Simulation summary

r2SCAN run on Ti₄Fe₂Pd₃Sn₄ (P4₂/nmc) finished: energy of formation = -0.48 eV/atom
optB86b-vdW run on CO₂ (carbon dioxide) (C2) finished: energy of formation = -1.13 eV/atom
r2SCAN run on Ta₃V₅Ru₁₆ZnSi₇ (I-4m2) finished: energy of formation = -0.62 eV/atom
r2SCAN+rVV10 run on GeTeSe (I212121) finished: energy of formation = -0.15 eV/atom
r2SCAN run on K₂Ti₅Se₈ (Pm) finished: energy of formation = -1.35 eV/atom
r2SCAN+rVV10 run on KTlGe₂Te₃ (P2₁3) finished: energy of formation = -0.33 eV/atom
r2SCAN+rVV10 run on CuInAsO₅ (Pbam) finished: energy of formation = -1.38 eV/atom
r2SCAN run on MnRu2Se5 (Cmc21) finished: energy of formation = -0.57 eV/atom
r2SCAN run on LiLa₃HfTiO₉ (Pc) finished: energy of formation = -3.56 eV/atom
r2SCAN run on Fe₂Ni₂Ir (Cmcm) finished: energy of formation = -0.11 eV/atom
r2SCAN+U run on LaCu7O12 (Im-3) finished: energy of formation = -0.96 eV/atom
r2SCAN run on Dy₂PdGeO₆ (P2₁/m) finished: energy of formation = -2.56 eV/atom
r2SCAN+rVV10 run on PdOsS₃ (Pca2₁) finished: energy of formation = -0.42 eV/atom
r2SCAN run on W₆Ge (P4/mmm) finished: energy of formation = 0.04 eV/atom
r2SCAN run on Ti₇Mn₈Sn₅ (P4/m) finished: energy of formation = -0.23 eV/atom
r2SCAN+U run on CoPdO₄ (P2/c) finished: energy of formation = -0.67 eV/atom
HSE06+D3 run on NdTiTe₃ (Cmcm) finished: energy of formation = -1.33 eV/atom
r2SCAN run on BaSO₄ (barium sulfate) (P4₂/mcm) finished: energy of formation = -2.26 eV/atom; vs experiment: BaSO4 (barite, Pnma): formation enthalpy -1465 kJ/mol, or -2.531 eV/atom (298 K)
r2SCAN+rVV10 run on WAsO4 (C2/m) finished: energy of formation = -1.85 eV/atom
r2SCAN+U run on ZnPdV2O6 (C2/m) finished: energy of formation = -1.94 eV/atom
r2SCAN+U run on Lu₂NiCrO₆ (P2₁/c) finished: energy of formation = -2.85 eV/atom
r2SCAN run on Sr₂LaSi (I4/mmm) finished: energy of formation = -0.22 eV/atom
r2SCAN run on BaTa3Zn5 (P-6m2) finished: energy of formation = -0.13 eV/atom
r2SCAN+rVV10 run on NiCu₂GeP₄ (P1) finished: energy of formation = -0.20 eV/atom
r2SCAN+U run on Li₅Ni₆O₉ (P1) finished: energy of formation = -1.49 eV/atom
r2SCAN run on RhO₂ (rhodium dioxide) (P-3m1) finished: energy of formation = -0.74 eV/atom; vs experiment: RhO2 (P42/mnm): formation enthalpy -244.9 kJ/mol (powder, 298.15 K, solid-state EMF cell)
r2SCAN+rVV10 run on GeNbSbO₅ (P2₁/c) finished: energy of formation = -2.08 eV/atom
r2SCAN run on TiMo₃B₈ (P6/mmm) finished: energy of formation = -0.51 eV/atom
r2SCAN run on Li₅Fe₂N₄ (I222) finished: energy of formation = -0.48 eV/atom
r2SCAN run on BiAlO3 (P21/c), no spin finished: energy of formation = -2.24 eV/atom
r2SCAN+rVV10 run on LiBiS₂ (Pnma) finished: energy of formation = -0.83 eV/atom
r2SCAN run on Al₂O₃ (aluminum oxide) (Cmc2₁) finished: energy of formation = -3.21 eV/atom; vs experiment: Al2O3 (corundum, R-3c): formation enthalpy -1675.7 kJ/mol (single crystal, 298.15 K, combustion calorimetry)